Calculated properties

Ti4TaW13 (P3m1), close pair / DFT (r2SCAN) / cell length a: 8.984 Å / lattice constant c: 8.207 Å / d_min(Ta–Ta): 2.738 Å
ZrCoNiSn intermetallic (#216), substitutional Ir impurity at the Co site, site fraction 1/8 / DFT (r2SCAN) (remark: doubtful: a missing or small moment may come from starting with too little spin, or none) / cell length a: 6.265 Å / mean distance between the dopant and its 8 nearest neighbours: 2.767 Å
V7Rh intermetallic (#229), substitutional Au impurity at the Rh site, site fraction 1/4 / DFT (r2SCAN) / cell length a: 5.969 Å / mean distance between the dopant and its 8 nearest neighbours: 2.655 Å / per-atom volume change ΔV/V0: 0.854 %
magnesium telluride MgTe (#166), substitutional As impurity at the Te site, site fraction 1/14 / r2SCAN+D3(BJ) / cell length a: 4.613 Å / lattice constant c: 21.07 Å / mean distance between the dopant and its 4 nearest neighbours: 2.628 Å / per-atom volume change ΔV/V0: -1.540 %
ZrS3 (P21/m) / r2SCAN+D3(BJ) / cell length a: 5.134 Å / b: 3.633 Å / lattice constant c: 8.982 Å / ρ: 3.745 g cm⁻³ / nearest-neighbor distance averaged over all atoms: 2.332 Å / β angle of the conventional unit cell: 97.27 degrees; vs experimental value: a = 5.134, b = 3.636, c = 9.003 Å (powder XRD, on the paper's own axes), density = 3.66 g/cm³ (monoclinic, 298 K)
CrPt5 (P4/mmm) / DFT (r2SCAN) / cell length a: 2.768 Å / lattice constant c: 11.75 Å / ρ: 18.94 g cm⁻³ / nearest-neighbor distance averaged over all atoms: 2.716 Å / minimum interatomic distance: 2.664 Å
Ca4MgAg intermetallic (#123) / DFT (r2SCAN) / cell length a: 3.791 Å / lattice constant c: 13.76 Å
Ta3Ag (Pm-3n) / DFT (r2SCAN) / cell length a: 5.214 Å / ρ: 15.25 g cm⁻³ / nearest-neighbor distance averaged over all atoms: 2.684 Å / mean Ta–neighbor distance (14 nearest neighbors): 3.030 Å
Ge2Si5C5Sn2 (#160), substitutional Pb impurity at the Ge site (site 2 of 2), site fraction 1/6 / DFT (r2SCAN) / cell length a: 3.426 Å / lattice constant c: 61.38 Å / mean distance between the dopant and its 4 nearest neighbours: 2.503 Å / per-atom volume change ΔV/V0: 1.301 %
HfMoN2 (P312), W substituting for Mo (site 1 of 3), 1 in 9 / DFT (r2SCAN) / cell length a: 5.112 Å / lattice constant c: 5.783 Å / mean distance between the dopant and its 6 nearest neighbours: 2.210 Å / per-atom volume change ΔV/V0: 0.001 %
La2PdGe2 (C2/m) / DFT (r2SCAN) / cell length a: 11.15 Å / b: 4.425 Å / lattice constant c: 11.36 Å
yttrium lutetium oxide YLuO3 (#8), substitutional Zr impurity at the Lu site (site 2 of 3), site fraction 1/6 / hybrid DFT (HSE06) / cell length a: 13.78 Å / b: 3.444 Å / lattice constant c: 8.473 Å / mean distance between the dopant and its 6 nearest neighbours: 2.265 Å / per-atom volume change ΔV/V0: -0.576 %
copper chromium tantalum sulfide Cu2Cr3TaS8 (#10) / DFT-PBEsol (remark: not the ground state) / cell length a: 5.698 Å / b: 6.772 Å / lattice constant c: 5.839 Å
Mn2FeCo intermetallic (#160) / DFT-PBEsol / cell length a: 2.427 Å / lattice constant c: 23.88 Å / ρ: 9.187 g cm⁻³ / nearest-neighbor distance averaged over all atoms: 2.421 Å / minimum interatomic distance: 2.415 Å
MnRuNiGa (F-43m) / DFT (r2SCAN) / cell length a: 5.888 Å
Zr3AlC2 MAX phase (P63/mmc), Si substituting for C, 1 in 16 / DFT (r2SCAN) / cell length a: 3.363 Å / lattice constant c: 19.97 Å / mean distance between the dopant and its 6 nearest neighbours: 2.490 Å / per-atom volume change ΔV/V0: 1.845 %
ScSb3Se6 (#1) / rVV10 / cell length a: 4.063 Å / b: 4.064 Å / lattice constant c: 19.27 Å
stannite Cu2ZnGeSe4 (#121) / DFT (r2SCAN) / cell length a: 5.583 Å / lattice constant c: 11.18 Å; vs experimental value: a = 5.606 Å (reported as stannite, Cu/Zn disorder likely, X-ray diffraction)
yttrium gold silicide YAuSi (#194) / DFT (r2SCAN) / cell length a: 4.251 Å / lattice constant c: 7.927 Å
zirconium niobium aluminum carbide ZrNb3Al2C2 (#156), substitutional P impurity at the C site (next to 3 Nb and 3 Zr), site fraction 1/8 / DFT (r2SCAN) / cell length a: 3.187 Å / lattice constant c: 14.12 Å / mean distance between the dopant and its 6 nearest neighbours: 2.374 Å / per-atom volume change ΔV/V0: 2.442 %
C15 TiCo2 (#227), substitutional Sn impurity at the Co site, site fraction 1/16 / DFT (r2SCAN) / cell length a: 6.669 Å / mean distance between the dopant and its 6 nearest neighbours: 2.461 Å / per-atom volume change ΔV/V0: 4.216 %
WC-type NbN, substitutional Ag impurity at the Nb site, site fraction 1/27 / DFT (r2SCAN) / cell length a: 2.961 Å / lattice constant c: 2.870 Å / mean distance between the dopant and its 6 nearest neighbours: 2.392 Å / per-atom volume change ΔV/V0: 0.371 %
SrInP, (100) film, about 7 Å thick (on the ordered crystal's own axes) / DFT-PBEsol / cell length a: 4.708 Å / b: 9.271 Å / nearest-neighbor distance averaged over all atoms: 2.628 Å / height difference Δz between the highest and lowest atoms: 5.719 Å
RhGa4Al intermetallic (#140) / DFT (r2SCAN) / cell length a: 6.390 Å / lattice constant c: 9.659 Å